Calculated properties

1. Mn3Co in Fm-3m, (110) facet, 7.9 Å thick: r2SCAN+rVV10 net moment 3.3 μB/atom
2. ordered PuSb0.25P0.75 in Pm-3m: HSE06 net moment 2.5 μB/atom
3. WTi2S6 in P-31m: PBEsol+SOC net moment 0.1 μB/atom
4. ordered Fe4NiIn0.5Ga1.5 in Pm: SOGGA11 net moment 1.2 μB/atom
5. CoAuAgSn2 in P3m1: PBEsol net moment 0.0 μB/atom
6. EuHgPb in P6_3mc, (10-10) facet, 4.3 Å thick: r2SCAN net moment 2.5 μB/atom
7. MnPbTeO6 in P312, (11-20) facet, 10.2 Å thick: LDA+U (remark: not the ground state) net moment 0.3 μB/atom
8. NdIr2Ge2 in P4/nmm, (100) facet, 4.2 Å thick: r2SCAN net moment 0.7 μB/atom
9. Ba2MnO4 in I4/mmm, (001) facet, 13.1 Å thick: r2SCAN (remark: not the ground state) net moment 0.4 μB/atom
10. Co3Ni in R-3m, (11-20) facet, 4.9 Å thick: HSE03 net moment 1.7 μB/atom
11. Mn5Fe2Ni3 in Cmmm, (110) facet, 6.9 Å thick: HSE06 net moment 2.8 μB/atom
12. rock-salt americium phosphide, (001) facet, 11.3 Å thick: PBEsol+SOC net moment 2.8 μB/atom
13. AcCuF6 in R-3m: r2SCAN net moment 0.2 μB/atom
14. La3MnGa3Ge2 in P-62m, (10-10) surface, 6.2 Å film: PBEsol (remark: not the ground state) net moment 0.3 μB/atom
15. K2VBr6 in C2/m: HSE06 net moment 0.1 μB/atom
16. HoTlSe2 in R-3m: PBEsol net moment 1.0 μB/atom
17. CoNi3Cu4 in R3m, (11-20) facet, 4.9 Å thick: r2SCAN net moment 0.5 μB/atom
18. MoTlOI4 in C2, sheet, 1 layer: PBEsol+SOC (remark: not the ground state) net moment 0.1 μB/atom
19. Zn2Ge3O8, (100) film, about 10 Å thick (on the ordered crystal's own axes), with Cu for the outermost Zn: HSE06 net moment 0.1 μB/atom
20. Ba3MnSb2O6 in P-3m1, (10-10) surface, 10.0 Å film: HSE06 net moment 0.4 μB/atom
21. CoAl (cobalt aluminide) in P3m1, (11-20) facet, 4.0 Å thick: HSE03 net moment 0.9 μB/atom
22. FrVTe2 in C2/c: r2SCAN+D3(BJ) net moment 0.5 μB/atom
23. Rh2CoAl in P3m1, (11-20) facet, 4.0 Å thick: r2SCAN net moment 0.8 μB/atom
24. FrOsF6 in R-3, (11-20) surface, 8.1 Å film: HSE06 net moment 0.4 μB/atom
25. Ti4Fe2As3 in Amm2, (010) facet, 22.1 Å thick: SOGGA (remark: doubtful) net moment 0.3 μB/atom
26. HfTiTaFe in Fmmm: r2SCAN net moment 0.2 μB/atom
27. CoNi2Cu in I4/mmm, (100) facet, 5.2 Å thick: LDA net moment 0.7 μB/atom
28. Fe3S4 (iron(II,III) sulfide) in C2/m: BLYP net moment 0.7 μB/atom; vs expt.: Fe3S4 (Fd-3m): net moment 0.534 μB/atom (at 5 K, from the saturation magnetisation, on a powder of microcrystals)
29. MnSe (manganese selenide) in P6_3/mmc, (11-20) facet, 9.4 Å thick: PBEsol (remark: not the ground state) net moment 2.0 μB/atom
30. paramontroseite vanadium dioxide, (100) facet, 9.3 Å thick: HSE06 net moment 0.3 μB/atom
31. Co5Pd in P4/mmm, (110) surface, 3.6 Å film: r2SCAN+SOC net moment 1.6 μB/atom
32. MnNi2 in I4_1/amd: r2SCAN net moment 1.6 μB/atom